At the Stillinger-Weber (force field) level, Zn3S2Se (P3m1) (-1.2% biaxial strain in the (11-20) plane) shows a strain energy Es of 2.584 meV atom⁻¹ and a mean in-plane stress σ∥ (positive = tensile) of -1.702 GPa.
At the r2SCAN level, Au3 Bi1 Cu3 Sn5 (P3m1, trigonal) (ε_biax = +2.4% in the (0001) plane) shows a strain perpendicular to the (0001) plane of -1.507 %.
According to PBEsol, LiBSe2 (P3m1) (remark: doubtful: it includes the strain energy of another functional's geometry) has a formation enthalpy of -0.30 eV/atom.
At the PBEsol level, chalcopyrite silver gallium telluride shows an atomic volume of 30.0 A^3/atom. In the lab, it shows a volume of 29.51 Å³/atom (diffraction).
At the PBEsol level, Hg1 Se2 Zn1 (P3m1, trigonal) (+1.2% strain applied along the [1-100] axis) shows a unit-cell parameter a of 4.174 Å, a c-axis length of 20.55 Å, a density of 6.874 g/cm³, an avg. NN distance rNN of 2.510 Å, a shortest Zn–X distance (X in the first shell) of 2.430 Å and a longest Zn bond length in the first coordination shell of 2.517 Å.
According to PBE, Al2 Ga1 N4 Sc1 (Pm, monoclinic) (+1.6% (001) biaxial strain, out-of-plane dimension fixed) has an avg. NN distance rNN of 1.949 Å, a shortest Sc–X distance (X in the first shell) of 2.049 Å and a longest Sc bond length in the first coordination shell of 2.170 Å.
At the PET-OMat-S (machine-learned potential) level, Al2 N4 Sc1 Y1 (Pm, monoclinic) (remark: without LO-TO splitting) shows a highest phonon wavenumber at q = 0 (without LO–TO splitting) of 699 cm^-1.
According to LDA, Mg2VO4 (Fd-3m) (spins ferromagnetic) has a largest single-site spin moment (m_max) of 0.920 μ_B.
At the PBEsol level, CuGaW2O8 (P2) (-1.5% biaxial strain in the (100) plane) shows a unit-cell parameter a of 4.674 Å, a lattice constant b of 5.551 Å, a c-axis length of 4.864 Å, a density of 8.275 g/cm³, an avg. NN distance rNN of 1.885 Å and a shortest Cu–X distance (X in the first shell) of 2.025 Å.
According to PBEsol, Ge1 S4 Sb2 (I-4m2, tetragonal) has a formation enthalpy of -0.21 eV/atom.
According to MACE-MPA-0 (machine-learned potential), Gd1 Ni1 (Cmcm, orthorhombic) (-2.4% strain applied along the [001] axis) has a strain energy Es of 1.312 meV atom⁻¹ and a uniaxial normal stress (compression negative) of -0.824 GPa.
According to r²SCAN+rVV10, Pt3 S2 Se4 (Cm, monoclinic) (remark: doubtful) has a density of electronic states g(E) within roughly 0.2 eV on either side of the Fermi level of 0.132 states/eV per atom.
At the PBEsol level, wurtzite zinc telluride ([0001] axis strained by -3%, remaining dimensions unchanged) (remark: without LO-TO splitting) shows a highest phonon wavenumber at q = 0 (without LO–TO splitting) of 197 cm^-1. Experimentally, unstrained ZnTe (zinc blende, F-43m) has a highest zone-centre phonon of 177 cm⁻¹ (single crystal, 300 K, off-resonance Raman).
At the PET-OMat-S (machine-learned potential) level, As2 Nb1 P2 W1 (Cm, monoclinic) shows a B0 of 141 GPa.
At the PBEsol level, Co1 Ir1 Ni2 Si4 (Pm, monoclinic) shows a density of 8.070 g/cm³, an avg. NN distance rNN of 2.292 Å, a unit-cell parameter a of 5.247 Å, a lattice constant b of 3.244 Å, a c-axis length of 5.813 Å and a β (conventional cell) of 90.20 °.
According to PET-OMat-S (machine-learned potential), Pd3Ni3GeSi2 (P-6) has a C44 of 87.69 GPa.